- AuCsSe2Zn (#67), strained +2.25% in shear between [001] and [100]: r2SCAN+D4 average high-frequency dielectric constant 5.323, long-wavelength index of refraction (isotropic average) 2.307
- Al3AsInN3 (#6), at 8 GPa: r²SCAN lowest zone-centre optic mode frequency (negative when imaginary) 80.61 cm-1
- AsBa4BiO (#107): PBEsol mh* (harmonic average over directions) 0.213 m_0, modulus of rigidity (Hill average) 18.45 GPa, modulus of elasticity (Hill average) 47.33 GPa, c11 61.85 GPa, c12 27.30 GPa
- Hf3Sn (Pm-3m): SevenNet-l3i5 (machine-learned potential) (remark: without LO-TO splitting) highest-frequency Γ mode without LO–TO splitting 128 cm-1
- Fe5Sn (#65), using the Fe5Ge cell parameters: PBEsol (remark: doubtful: it relaxed to a cell whose proportions differ from the given one's by over 8%) density of electronic states g(E) within roughly 0.2 eV on either side of the Fermi level 0.845 states/eV per atom, DOS spin polarization near EF 3.75 %, maximum spin magnetic moment on a single atom 2.223 μ_B
- AsNaTe2Zr2 (#166): HSE06 density of electronic states g(E) within roughly 0.2 eV on either side of the Fermi level 0.235 states/eV per atom
- Sr4B2O6BrCl (P3m1): HSE06 calculated band-gap energy 4.69 eV
- BiK2Na (#216): LDA calculated direct gap Eg,dir 0.312 eV
- Ce4Ge3Mn4Si (#107), at 10 GPa: r²SCAN a 5.807 Å, c-axis length 12.37 Å, mass density 8.166 g/cc, average nearest-neighbor distance 2.499 Å, shortest Si–neighbor distance in the first coordination shell 2.329 Å, maximum distance from Si to its first-shell neighbors 2.329 Å
- zinc tin antimonide (ZnSnSb2) (#122), +3.6% isotropic strain within the (001) plane: optPBE-vdW (remark: without LO-TO splitting) highest-frequency Γ mode without LO–TO splitting 173 cm-1
- AsGa2N (#160): PET-OMAD-S (machine-learned potential) c44 43.57 GPa, polycrystalline Poisson's ratio ν (Hill average) 0.321, Vickers hardness predicted by an empirical model 5.821 GPa, longitudinal acoustic velocity (polycrystalline average) 5.061 km/s, polycrystalline transverse sound velocity 2.599 km/s, Debye temperature from elastic constants 339.6 K
- Ga3NPSb (#156): PBEsol modulus of rigidity (Hill average) 29.45 GPa, modulus of elasticity (Hill average) 78.27 GPa, c11 109.6 GPa, c12 61.36 GPa, c13 48.45 GPa, c33 153.8 GPa
- Co4ScZn (#216), under uniaxial strain of +4.5% in the [111] direction: r2SCAN+rVV10 density of electronic states g(E) within roughly 0.2 eV on either side of the Fermi level 0.872 states/eV per atom, DOS spin polarization near EF -49.51 %, maximum spin magnetic moment on a single atom 1.767 μ_B, strain energy 11.31 meV/atom, σ_uniaxial (tensile > 0) 6.639 GPa
- IrNiPt2Ta2Zn2 (#21): PBEsol volume 14.4 A^3/atom
- CdMgZnS3 (Cc): r2SCAN+D3(BJ)-ATM (remark: doubtful: it includes the strain energy of another functional's geometry) formation enthalpy -1.19 eV atom⁻¹
- InAlBSb3 (P3m1): LDA+SOC calculated band-gap energy 0.00 eV
- B4NP3 (#156): r²SCAN electron effective mass m* 0.28 m_0
- hexagonal vanadium disilicide: r²SCAN volume 12.5 A^3/atom [experiment: volume = 12.82 Å³/atom (diffraction)]
- Co2Mg6Ni3Rh (#71), +2% biaxial (001) strain at constant perpendicular cell length: r²SCAN average nearest-neighbor distance 2.618 Å, shortest Mg–neighbor distance in the first coordination shell 2.607 Å, maximum distance from Mg to its first-shell neighbors 2.674 Å
- AgAl2Cu (#119), using the AgCuZn2 cell parameters: LDA density of electronic states g(E) within roughly 0.2 eV on either side of the Fermi level 0.342 states/eV per atom, average Fermi velocity 8.928 10⁵ m/s
- Na2SiTe4Zn (#82): r²SCAN mh* (harmonic average over directions) 0.456 m_0
- Rb2InLuS4 (P2/m): r²SCAN lowest zone-centre optic mode frequency (negative when imaginary) 59.60 cm-1, average high-frequency dielectric constant 4.867, long-wavelength index of refraction (isotropic average) 2.206
- BAl3N2P2 (P3m1): MACE-MPA-0 (machine-learned potential) volume 14.5 A^3/atom
- C3Ge5 (#121): r²SCAN mh* (harmonic average over directions) 0.232 m_0